Simulation summary

formula; space group; system; functional; remark; result; experiment
tetragonal MoV5Si2; P-4m2; -; DFT-r2SCAN; doubtful: the average over energy may be far from the value at the Fermi level itself, and can even change the other way; electronic DOS in a window of about ±0.2 eV centered on the Fermi energy 1.172 states/eV per atom; -
HfTi2Cu2NiAl3; Amm2; -; DFT-PBEsol; without LO-TO splitting; maximum zone-center phonon frequency (no LO-TO splitting) 390 1/cm; -
tetragonal Ga2S2Te; I41md; -; DFT-HSE06; -; formation energy from the elements -0.68 eV/atom; -
tetragonal NbZrGe2Sb2; P4mm; -; DFT (LDA); -; electronic DOS in a window of about ±0.2 eV centered on the Fermi energy 0.291 states/eV per atom; -
tetragonal PdNiRh4La2B2; I4/mmm; -; DFT-HSE06; -; calculated energy gap 0.00 eV; -
ZnS; P3m1; +2% biaxial strain in the (10-10) plane; DFT-HSE06; -; mean atomic volume 20.4 Å3/atom; unstrained ZnS (16-layer polytype, P63mc): volume = 19.78 Å³/atom (diffraction)
ZrGe; Cm; at 3 GPa; DFT-r2SCAN; -; mean atomic volume 19.6 Å3/atom; -
Heusler SnNi2Zr; -; in the NbNi2Sn lattice; optB86b-vdW; -; net magnetic moment μ 0.00 Bohr magnetons per atom; -
tetragonal CuPd2Sc; P4/mmm; -; rVV10; -; "electronic DOS in a window of about ±0.2 eV centered on the Fermi energy 0.403 states/eV per atom; ⟨v_F⟩ 2.549 10⁵ m/s"; -
tetragonal SnCuNi2; I4/mmm; -; DFT-PBEsol; doubtful: two programs disagree under PBEsol; basal-plane ρλ 8.575 10⁻¹⁶ Ω m²; -
wolframite-type indium vanadate; -; -1.5% (001) biaxial strain; BEEF-vdW; -; "total energy per atom referenced to zero strain 4.342 meV per atom; mean biaxial stress (tension positive) -3.815 GPa"; -
tetragonal HgZnBe2S4; P-42m; -; DFT-PBEsol; -; "lowest optical-branch frequency at the BZ center (negative for an imaginary mode) 65.28 1/cm; relative permittivity ε_r (electronic contribution, averaged over directions) 6.610; n_∞ (orientational average) 2.571; optical birefringence (extraordinary minus ordinary) 0.064"; -
SrCoO6Cl; P312; -; LDA+U; -; conduction-band effective mass 1.03 m_0; -
tetragonal AlGa2PAs2; I-4m2; +1.6% (001) biaxial strain; DFT-PBEsol; -; "total energy per atom referenced to zero strain 3.870 meV per atom; mean biaxial stress (tension positive) 1.813 GPa"; -
monoclinic Cd3MgSeTe2S; Pm; -; PET-OMat-S (machine-learned potential); -; mean atomic volume 31.4 Å3/atom; -
rock-salt InSe; Fm-3m; -; optB88-vdW; -; mean atomic volume 26.4 Å3/atom; -
monoclinic PbSnMg2S2Se2; Cm; -; DFT-HSE06; -; calculated energy gap 1.54 eV; -
Ba2Rh; P63mc; -; DFT-r2SCAN; -; mean atomic volume 43.3 Å3/atom; -
monoclinic ThCs2Br2I4; C2/m; -; r2SCAN+D3(BJ)-ATM+SOC; -; mean atomic volume 45.0 Å3/atom; -
rhombohedral AgLuSSe; R-3m; -1.5% (11-20) biaxial strain; optB88-vdW; -; calculated energy gap 1.36 eV; -
orthorhombic AlIn4PN4; Imm2; -; MS-PBEl; -; alloy formation enthalpy from the Imm2 parent compounds In4AlP5 and In4AlN5 91.22 meV per atom; -
orthorhombic Ni2CoFe3Ge2; Fmmm; -; DFT-PBEsol; -; "longitudinal sound speed in the polycrystalline material 5.876 km/s; shear sound speed (polycrystalline) 2.932 km/s; Debye temperature from elastic wave velocities 437.1 K"; -
Al5N2P3; Imm2; -; MS2; -; conduction-band effective mass 0.25 m_0; -
tetragonal silicon ditelluride; I-42d; +1.6% strain along [001], no Poisson relaxation; DFT (LDA); doubtful: it relaxed to a cell whose proportions differ from the given one's by over 8%; "total energy per atom referenced to zero strain 0.568 meV per atom; longitudinal stress in uniaxial tension (+) or compression (−) 0.577 GPa"; -